Computed values

Experimentally, EuZnGeS4 (Fddd) has a = 12.234, b = 20.398, c = 20.682 Å (296 K, diffraction, on the paper's own axes). EuZnGeS$_4$ [No. 70] was studied in r²SCAN+D3, where its lattice parameter a equals 12.118 Å, its length of lattice vector b equals 20.270 Å and its lattice parameter c equals 20.307 Å.
Experimentally, Co2MnGe (Fm-3m) has a = 5.75 Å (L2_1). Co2MnGe [Fm-3m] was studied in PBE+D3, where its lattice parameter a equals 5.676 Å.
Experiment gives YAl2 (Fd-3m) a = 7.864 Å (X-ray diffraction). YAl$_2$ [No. 227] was studied in revTPSS, where its lattice parameter a equals 7.829 Å.
In the lab, Fe2B (I4/mcm) shows a = 5.078 Å (CuAl2 type). Within r²SCAN, tetragonal Fe$_2$B is found to have a lattice parameter a of 5.090 Å and a lattice parameter c of 4.238 Å.
In experiments on TaMn2 (P63/mmc), a = 4.86, c = 7.94 Å (MgZn2 type (C14)). C14 TaMn$_2$ was studied in revTPSS, where its lattice parameter a equals 4.763 Å and its lattice parameter c equals 7.852 Å.
When RuIn3 (P42/mnm) is measured, a = 6.995, c = 7.236 Å (powder X-ray diffraction). Within PBE0, RuIn$_3$ [No. 136] is found to have a lattice parameter a of 7.005 Å and a lattice parameter c of 7.266 Å.
Experiment gives Fe7C3 (Pnma) a = 4.537, b = 6.892, c = 11.913 Å (diffraction, on the paper's own axes). Within r²SCANh, o-Fe$_7$C$_3$ [No. 62] is found to have a lattice parameter a of 4.481 Å, a length of lattice vector b of 6.910 Å and a lattice parameter c of 11.978 Å.
Experiment gives PtSn (P63/mmc) a = 4.11, c = 5.44 Å (NiAs type (B8)). Within vdW-DF-cx, NiAs-type PtSn [No. 194] is found to have a lattice parameter a of 4.128 Å and a lattice parameter c of 5.458 Å.